GGA-PBEsol gives AgCu in P3m1 a DOS within ~0.2 eV of EF of 0.287 states/eV per atom, a mean magnitude of the group velocity on the Fermi surface of 11.21 10⁵ m/s, an isotropic shear modulus μ (Hill approximation) of 40.28 GPa, a Young's modulus E in the Hill approximation of 109.9 GPa, a stiffness matrix element C11 of 196.3 GPa and a stiffness matrix element C12 of 120.4 GPa.
GGA-PBE predicts that Cd₃Ga₂GeO₈ in Cm has a calculated band gap of 0.35 eV.
GGA-PBEsol predicts that Ge substituting for In in InBSb2 in P-4m2 (1 in 8) has an energy of substitution of 0.38 eV.
PBE0@PBE gives a (001)-oriented slab of SiO₂ (thickness ≈ 9 Å, Se substituted for the outermost O) a calculated band gap of 4.33 eV.
LAK gives K₂MnV₂O₇ in P4̄2₁m a maximum local spin moment of 4.313 Bohr magnetons.
GGA-PBEsol gives the point defect Al(Mg) in ordered Mg₀.₅Zn₀.₅O in R3m (25% Al doping) an a of 3.231 Å, a length of lattice vector c of 15.71 Å, a mean dopant–neighbour distance over the 4 closest atoms of 1.816 Å and a change in cell volume per atom of 0.033 %.
GGA-PBEsol gives CdZnSnGeO₆ in R3 an enthalpy of formation of -1.56 eV atom⁻¹.
GGA-PBE predicts that the (010) surface of Ba2LaTaO6 in C2/m (9.1 Å film) has a VBM depth below vacuum of 4.66 eV.
GGA-PBEsol gives the (11-20) surface of TlBiSeTe in R3m (4.4 Å film) a γ_surf of 0.28 J m-2.
PBE+D3(BJ) gives the (010) face of MgGeAs₂ in Pna2₁ (d_slab = 12.6 Å) a calculated minimum vertical band gap of 1.379 eV.
r2SCAN meta-GGA gives MgCdZnHgTe₄ in Aem2 a mass density of 5.721 g/cm^3, an average nearest-neighbor distance of 2.719 Å, an a of 9.087 Å, a cell parameter along the b axis of 9.097 Å, a length of lattice vector c of 12.82 Å and an average distance from Hg to its 4 nearest neighbors of 2.858 Å.
Measurements on Mo2C (phase not stated) find a work function of 4.74 eV. GGA-PBEsol predicts that the (001) face of Mo₂C in Pbcn (d_slab = 7.8 Å) has a workfunction of 3.75 eV.
CHGNet 0.3.0 (machine-learned potential) predicts that Ga₄PN₃ in P4̄3m has an atomic volume of 14.3 Å³/atom.
DFT-LDA gives Zn₃F₂Br₄ in I4/mmm an enthalpy of formation of -1.43 eV atom⁻¹.
r2SCAN meta-GGA gives a freestanding sheet of PdPtTeSeS₂ (remark: doubtful) a VBM depth below vacuum of 5.14 eV.
GGA-PBE predicts that Al3InAs2Sb2 in Fmm2 has an enthalpy of formation of -0.27 eV atom⁻¹.
rev-vdW-DF2 predicts that a freestanding sheet of CoCrS₂Br₂ in Pmm2 (2L) (remark: doubtful) has a workfunction of 5.97 eV.
MACE-MPA-0 (machine-learned potential) gives the point defect Pbᵢ× in PbSnTe₂ in R3̄m (supercell size: 28 atoms, reference: pure elements) an E_form of 1.47 eV.
PBE+D3(BJ) gives the point defect S(W)× (site 2 of 3) in ordered W₀.₇₅Mo₀.₂₅S₂ in Pmm2 (supercell of 24 atoms) a mean radial displacement of the defect's first coordination shell (positive outward) of 0.014 Å and a maximum host-atom displacement Δr_max of 0.064 Å.
DFT-LDA predicts that the (001) face of CaC₂ in Cmcm (d_slab = 11.9 Å) has a γ_surf of 1.77 J m-2.
Experimentally, Co2MnGa (Fm-3m) has a saturation moment per atom of 0.975 μB (L2_1 full Heusler, single crystal, 50 K, vibrating sample magnetometry). GGA-PBE gives Heusler Co2MnGa in Fm-3m a net magnetic moment μ of 1.04 μ_B/atom.
When Cu (Fm-3m) is measured, the work function is 4.7 eV (approximate value, photoelectric). DFT-LDA gives the (10-10) surface of hcp Cu in P63/mmc (8.7 Å film) a workfunction of 4.96 eV.
GGA-PBE gives the (001) surface of Li2AgSn2 in I41/amd (19.8 Å film) a calculated band gap of 0.00 eV.
revTPSS gives the (112̄0) face of MgSnN₂ in P3m1 (d_slab = 8.6 Å) (remark: doubtful: it includes the strain energy of another functional's geometry) a γ_surf of 1.38 J m-2.